Computed values

We ran LDA on RbGaAsH [P63mc, No. 186] and found that its theoretical smallest valence-to-conduction band gap at the same k-point is 0.732 eV.

When InGaS3 [P61, No. 169] (at 4.5 GPa) is calculated with SCAN, the theoretical smallest valence-to-conduction band gap at the same k-point is 2.758 eV. In experiments on InGaS3 (P61) at ambient pressure, the band gap is 2.73 eV (imaging spectroscopic ellipsometry).